{"compound": "Pt3Ni2In", "space_group": "P4/mmm", "method": "MS0", "remark": "doubtful", "formation enthalpy [eV/atom]": -0.2}
{"compound": "BSe", "space_group": "R-3m", "system": "pressurized to 1 GPa", "method": "r2SCAN+D3(BJ)", "atomic volume [Å³ per atom]": 16}
{"compound": "LaCaAuAg", "space_group": "F-43m", "system": "lattice parameters set to SrCaAuAg values", "method": "HISS", "calculated band-gap energy [eV]": 0.0}
{"compound": "chalcopyrite ZnSiAs2", "system": "pressurized to 1.5 GPa", "method": "r²SCAN", "static dielectric constant": 12}
{"compound": "monoclinic Ga2O3", "system": "biaxial ε_∥ = +1.5%, (010) plane", "expt.": "Ga2O3 (monoclinic beta, C2/m): a = 12.21, b = 3.04, c = 5.8 Å (on the paper's own axes); unstrained Ga2O3 (β, C2/m): density 5.96 g/cm³", "method": "r²SCAN", "lattice constant a [Å]": 12.44, "unit cell dimension b [Å]": 3.014, "lattice parameter c [Å]": 5.895, "calculated density [g/cm3]": 5.801, "mean NN distance [Å]": 1.873, "minimum first-shell coordination distance d_min of O [Å]": 1.840}
{"compound": "SrThI6", "space_group": "R-3", "method": "SG4", "formation enthalpy [eV/atom]": -1.5}
{"compound": "ScInAl2N4", "space_group": "R3m", "method": "B3LYP", "calculated band-gap energy [eV]": 3.1}
{"compound": "Na2SnCl5F", "space_group": "Cm", "method": "r²SCAN", "highest phonon frequency at q = 0 for the cell used in the calculation [cm-1]": 451.0}
{"compound": "Ba2BeN2", "space_group": "I4/mmm", "system": "under uniaxial strain of +1.5% in the [100] direction, other dimensions fixed", "method": "GGA-PBEsol", "lowest optical-branch frequency at the BZ center (negative for an imaginary mode) [cm-1]": 61.75}
{"compound": "ZnB2GeO6", "space_group": "R-3", "method": "B1WC", "calculated band-gap energy [eV]": 5.7}
{"compound": "In2PdNi", "space_group": "P4/mmm", "system": "strained +6.75% in shear between [001] and [100]", "method": "r²SCAN", "density of states N(E) averaged over approximately E_F ± 0.2 eV [states/eV per atom]": 0.379, "avg. Fermi velocity v_F [10⁵ m/s]": 8.294, "energy difference ΔE with respect to the unstrained lattice [meV per atom]": 14.49, "τ [GPa]": 4.322}
{"compound": "HfRuCoP2", "space_group": "I-4m2", "method": "r²SCAN", "ρ(300 K) [μΩ·cm]": 39}
{"compound": "La3FeGe", "space_group": "P4mm", "system": "lattice parameters set to La3FeSn values", "method": "HSE", "density of states N(E) averaged over approximately E_F ± 0.2 eV [states/eV per atom]": 0.401}
{"compound": "HfAs2O6F2", "space_group": "P-3m1", "method": "rVV10", "remark": "without LO-TO splitting", "highest phonon wavenumber at q = 0 (without LO–TO splitting) [cm-1]": 961}
{"compound": "HfSiP2", "space_group": "Pm", "method": "GGA-PBEsol", "mean distance d_avg of the 9 nearest atoms from the Hf site [Å]": 2.721}
{"compound": "LiCuH", "space_group": "P4/mmm", "method": "PET-OMat-S (machine-learned potential)", "remark": "doubtful: it relaxed to a cell whose proportions differ from the given one's by over 8%; without LO-TO splitting", "highest phonon wavenumber at q = 0 (without LO–TO splitting) [cm-1]": 790}
{"compound": "InGa3Sb3As", "space_group": "Cm", "method": "GGA-PBEsol", "density of states N(E) averaged over approximately E_F ± 0.2 eV [states/eV per atom]": 0.043}
{"compound": "CsScSeTe", "space_group": "R3m", "method": "GGA-PBEsol", "electron effective mass m* [m0]": 0.49}
{"compound": "PbMgSe2", "space_group": "R3m", "method": "LDA", "harmonic average of the effective mass of holes over crystal directions [m0]": 0.773}
{"compound": "Al5N2P3", "space_group": "Imm2", "method": "BEEF-vdW", "atomic volume [Å³ per atom]": 16}
{"compound": "Sr2ZnO3", "space_group": "Pnma", "system": "under biaxial strain of +2% in the (100) plane, other dimensions fixed", "method": "r²SCAN", "static dielectric constant": 15}
{"compound": "Pb2TeBr2", "space_group": "R-3m", "method": "rVV10", "compression modulus [GPa]": 24}
{"compound": "CsBe4P3", "space_group": "P4/mmm", "method": "GGA-PBEsol", "atomic volume [Å³ per atom]": 17}
{"compound": "ZnAgGaSe2S", "space_group": "P1", "method": "r²SCAN", "remark": "doubtful", "harmonic average of the effective mass of holes over crystal directions [m0]": 1.002}